[r²SCAN] vanadium aluminum carbide MAX phase (P63/mmc, no. 194), at 12 GPa: calculated band gap = 0.00 eV [measured: V2AlC (MAX phase, P63/mmc) at ambient pressure: band gap 0 eV (a metal, no gap)]
[MACE-MPA-0 (machine-learned potential)] Pt2Al3 (P-3m1, no. 164), under uniaxial strain of -0.5% in the [0001] direction: volume = 16.1 Å³ per atom
[GGA-PBEsol] K3P (potassium phosphide) (Fm-3m, no. 225) (remark: without LO-TO splitting): top optical phonon = 145 cm⁻¹
[SevenNet-0 (machine-learned potential)] NaInO2 (sodium indate) (R-3m, no. 166), under uniaxial strain of -2.25% in the [0001] direction: volume = 12.7 Å³ per atom
[PET-OMat-S (machine-learned potential)] B2NAs (P-4m2, no. 115), (001) in-plane biaxial strain of +2%: energy relative to the unstrained cell = 10.94 meV/atom, mean in-plane stress, positive in tension = 8.667 GPa
[GGA-PBE] MgZnO2 (P-6m2, no. 187), (0001) in-plane biaxial strain of -1%: mean electron mass = 0.25 electron masses
[GGA-PBEsol] AlB2-type vanadium diboride: resistivity times mean free path, ρλ (in the basal plane) = 7.592 10⁻¹⁶ Ω m², resistivity times mean free path, ρλ (along c) = 6.315 10⁻¹⁶ Ω m²
[GGA-PBEsol] ZrInN2 (P4/nmm, no. 129), 2:2 superlattice: resistivity from phonons at 300 K (in the basal plane) = 19.56 μΩ cm, resistivity from phonons at 300 K (along c) = 106.7 μΩ cm, electron-phonon coupling constant λ = 0.561, electrons' mean free path at 300 K = 12.23 nm
[GFN1-xTB (tight binding)] SiC (silicon carbide) (P3m1, no. 156), at 7.5 GPa: hole mass (harmonic mean over directions) = 0.935 m_e [measured: SiC (phase not stated) at ambient pressure: hole mass 1 m_e (mean value)]
[optB88-vdW] alpha-Ti (P63/mmc), at 1.5 GPa: volume = 16.8 Å³ per atom [measured: Ti (P63/mmc) at ambient pressure: volume 17.66 Å³/atom (diffraction)]
[GGA-PBEsol] rhombohedral antimony, (0001) in-plane biaxial strain of +2% (remark: doubtful: the k-mesh, or the interpolation on it, may be too coarse): density of states within about 0.2 eV of the Fermi level = 0.070 states/eV per atom
[GGA-PBEsol] Y2ScAlN4 (R-3m, no. 166): energy of formation = -1.67 eV per atom
[GGA-PBEsol] Ru2Ti3 (I4/mmm, no. 139): calculated band gap = 0.00 eV
[PET-OMat-S (machine-learned potential)] CaF2 (calcium fluoride) (Fm-3m, no. 225), biaxially strained by +2% in the (111) plane, cell otherwise fixed: energy relative to the unstrained cell = 5.868 meV/atom, mean in-plane stress, positive in tension = 3.182 GPa
[GGA-PBEsol] tetragonal platinum monosulfide (remark: doubtful): hole mass (harmonic mean over directions) = 0.332 m_e
[PET-MAD-S 1.6 (machine-learned potential)] TiMo2 (I4/mmm, no. 139): shear modulus (Hill average) = 73.40 GPa, Young's modulus (Hill average) = 191.2 GPa, elastic constant C11 = 296.4 GPa, elastic constant C12 = 95.70 GPa, elastic constant C13 = 105.7 GPa, elastic constant C33 = 249.9 GPa
[GGA-PBEsol] K7LiS4 (P-43m, no. 215): energy of formation = -1.04 eV per atom
[SevenNet-l3i5 (machine-learned potential)] HfNbCN (P3m1, no. 156): elastic constant C44 = 125.3 GPa, Poisson's ratio (Hill average) = 0.303, longitudinal speed of sound in a polycrystal = 6.710 km/s, transverse speed of sound in a polycrystal = 3.566 km/s, elastic Debye temperature = 522.0 K
[SevenNet-l3i5+D3(BJ) (machine-learned potential)] 2H-tin(IV) sulfide, (0001) in-plane biaxial strain of +2%: energy relative to the unstrained cell = 7.568 meV/atom, mean in-plane stress, positive in tension = 2.575 GPa
[GGA-PBEsol] CdAs2O6 (cadmium metaarsenate) (P-31m, no. 162), at 3 GPa: change in volume = -2.133 %
[r²SCAN] Ti2NbCN2 (I4mm, no. 107), fixed Zr2NbCN2 cell: resistivity times mean free path, ρλ (along c) = 31.95 10⁻¹⁶ Ω m²
[r²SCAN] L11 PtCu, (0001) in-plane biaxial strain of +2%: mean Fermi velocity = 7.228 10⁵ m/s, Drude plasma energy (mean over directions) = 6.821 eV, Drude plasma energy (in the basal plane) = 7.663 eV, Drude plasma energy (along c) = 4.706 eV, resistivity times mean free path, ρλ (mean over directions) = 8.682 10⁻¹⁶ Ω m², resistivity times mean free path, ρλ (in the basal plane) = 6.875 10⁻¹⁶ Ω m²
[HSE06] ScInN2 (R-3m, no. 166): calculated band gap = 3.12 eV
[PBE+D3(BJ)] SrSn2Sb2 (P-3m1, no. 164), fixed SrZn2Sb2 cell: density of states within about 0.2 eV of the Fermi level = 0.385 states/eV per atom
[WC] fluorite-type AuGa2, at 10 GPa (remark: without LO-TO splitting): top optical phonon = 185 cm⁻¹
[GGA-PBE] PbHCl (P4/nmm) (remark: doubtful): mean electron mass = 0.26 electron masses
[LDA] Au (Fm-3m): density of states within about 0.2 eV of the Fermi level = 0.279 states/eV per atom, mean Fermi velocity = 13.46 10⁵ m/s
[GGA-PBEsol] Pb2SnS2Se (I4/mmm, no. 139): volume = 25.8 Å³ per atom
[GW (G0W0@PBE)] KTaO3 (Pm-3m): calculated band gap = 3.27 eV [measured: band gap 3.5 eV (perovskite)]
[PET-MAD-S 1.6+D3(BJ) (machine-learned potential)] half-Heusler HfPdSn: mean lattice thermal conductivity at 300 K = 19.16 W/(m K), mean lattice thermal conductivity at 300 K with a single isotope of each element = 19.81 W/(m K)
[vdW-DF-cx] gamma titanium aluminide, at 20 GPa: resistivity times mean free path, ρλ (in the basal plane) = 7.165 10⁻¹⁶ Ω m², resistivity times mean free path, ρλ (along c) = 9.261 10⁻¹⁶ Ω m²
[MACE-MPA-0 (machine-learned potential)] half-Heusler titanium nickel tin (F-43m, no. 216), at 2.5 GPa: volume = 17.2 Å³ per atom [measured: TiNiSn (F-43m) at ambient pressure: volume 17.47 Å³/atom (diffraction)]